- Pr2Tb3Si4 [P21/c, No. 14]: r²SCAN volume per atom 24.6 Å³/atom
- ordered In0.75Al0.25P [P-43m, No. 215]: HSE06 calculated bandgap 2.01 eV; vs measured: In0.75Al0.25P (alloy, P63mc): band gap = 2.05 eV (nanostructure, 300 K, cathodoluminescence)